DFT results

At the DFT-r2SCAN level, Ti2ON2 (space group Iba2) shows an E_coh of 6.50 eV per atom.
According to HSE (33% exact exchange) defect energies in mass action, 45% GaAs-alloyed GaP:Zn (N_Zn = 10^17 cm⁻³, T_growth = 1000 °C, anion share = 0.55) has a log10 hole carrier concentration (cm-3) of 16.97, a log10 of the compensating charge density in cm⁻³ of 12.61, a log₁₀(solubility/cm⁻³) of 19.92 and a dopant supersaturation of -1.37 eV.
According to DFT-HSE06, stishovite (SiO2) (space group P42/mnm) has a calculated min. direct gap of 7.73 eV. Measurements on SiO2 (P42/mnm) find an optical gap of 8.75 eV (single crystal, 290 K, optical absorption threshold).
At the DFT-PBEsol level, Ti3Ta2Ga2C4 (space group R-3m) (compare: mixture) shows a GGA-PBEsol atomic volume of 12.42 Å³ per atom and an E_f (PBEsol) of -0.757 eV per atom.
At the DFT-PBEsol level, the cation-first AlGaP₂/GaAs interface with GaAs under −1% strain shows a barrier strain magnitude of 2.74 %.
At the HSE06 defect energies in mass action level, a 4H-SiC crystal grown in hydrogen (10^−1 bar, 2030 °C, anion share 1) with Al incorporated at 10^20.08 cm⁻³ (remark: hydrogen from H2 or its compound with the anion, whichever gives it the lower chemical potential) shows a log10 hole carrier concentration (cm-3) of 19.03, a log10 of the compensating charge density in cm⁻³ of 17.03 and a dopant supersaturation of -0.0296 eV.
At the DFT-r2SCAN level, Ti₂CH (space group P3m1, trigonal) (face: (0 0 1)) shows a relative area of the {0001} form in the equilibrium morphology of 25 %.
According to DFT-PBE, the (100) surface of LiLa2Ir (space group Fm-3m) has a workfunction of 2.75 eV.